Calculated properties

When TiCrNiAl in F-43m, No. 216 (under uniaxial strain of +2.4% in the [001] direction, other dimensions fixed) is calculated with hybrid DFT (HSE06) (remark: without LO-TO splitting), the highest phonon wavenumber at q = 0 (without LO–TO splitting) is 308 cm⁻¹.

We ran PET-OMat-S (machine-learned potential) on WMoCrC3 in P-6, No. 174 (remark: without LO-TO splitting) and found that its highest phonon wavenumber at q = 0 (without LO–TO splitting) is 676 cm⁻¹.

When InGa3AsSb3 in Cm, No. 8 (1.5 GPa) is calculated with DFT (r2SCAN) (remark: without LO-TO splitting), the highest phonon wavenumber at q = 0 (without LO–TO splitting) is 183 cm⁻¹.

We ran PET-OMat-S (machine-learned potential) on Ag9Li in P4/mmm (remark: without LO-TO splitting) and found that its highest phonon wavenumber at q = 0 (without LO–TO splitting) is 335 cm⁻¹.

When MgPb2I6 in C2/m, No. 12 (-3% [010] uniaxial strain) is calculated with HSE06+D3(BJ) (remark: without LO-TO splitting), the highest phonon wavenumber at q = 0 (without LO–TO splitting) is 225 cm⁻¹.

When Zr2PdAl3 in R-3m (+3% uniaxial strain along [1-100], other dimensions held) is calculated with DFT (r2SCAN) (remark: without LO-TO splitting), the highest phonon wavenumber at q = 0 (without LO–TO splitting) is 428 cm⁻¹.

When Cs2KCuF6 in Fm-3m is calculated with MACE-MPA-0 (machine-learned potential) (remark: without LO-TO splitting), the highest phonon wavenumber at q = 0 (without LO–TO splitting) is 448 cm⁻¹.

We ran PET-MAD-S 1.6+D3(BJ) (machine-learned potential) on KGaGe in P63/mmc, No. 194 (remark: without LO-TO splitting) and found that its highest phonon wavenumber at q = 0 (without LO–TO splitting) is 279 cm⁻¹.

We ran DFT (LDA) on Sc2AlTl in Fm-3m, No. 225 (remark: without LO-TO splitting) and found that its highest phonon wavenumber at q = 0 (without LO–TO splitting) is 246 cm⁻¹.

We ran DFT-PBEsol on Ga4AlSb2As3 in R3m, No. 160 (remark: without LO-TO splitting) and found that its highest phonon wavenumber at q = 0 (without LO–TO splitting) is 357 cm⁻¹.

When γ-tellurium(IV) oxide in P212121, No. 19 is calculated with DFT (r2SCAN) (remark: without LO-TO splitting), the highest phonon wavenumber at q = 0 (without LO–TO splitting) is 812 cm⁻¹. In the lab, TeO2 (P41212) shows a highest zone-centre phonon of 786 cm⁻¹ (at 85 K, by Raman scattering, on a single crystal).

We ran DFT (r2SCAN) on Sn4SSe3 in Pmmm (on the lattice of Pb4SSe3) (remark: without LO-TO splitting) and found that its highest phonon wavenumber at q = 0 (without LO–TO splitting) is 155 cm⁻¹.

We ran SevenNet-l3i5 (machine-learned potential) on Pb2Hg3Te5 in I-4m2, No. 119 (remark: without LO-TO splitting) and found that its highest phonon wavenumber at q = 0 (without LO–TO splitting) is 113 cm⁻¹.

We ran PET-MAD-S 1.6+D3(BJ) (machine-learned potential) on SrMgS2O8 in R-3 (remark: without LO-TO splitting) and found that its highest phonon wavenumber at q = 0 (without LO–TO splitting) is 1166 cm⁻¹.

We ran DFT (r2SCAN) on SrCa3Ge4 in Cm (-1% uniaxial strain along [100]) (remark: without LO-TO splitting) and found that its highest phonon wavenumber at q = 0 (without LO–TO splitting) is 212 cm⁻¹.

We ran DFT (LDA) on cubic perovskite caesium cadmium chloride (remark: without LO-TO splitting) and found that its highest phonon wavenumber at q = 0 (without LO–TO splitting) is 261 cm⁻¹.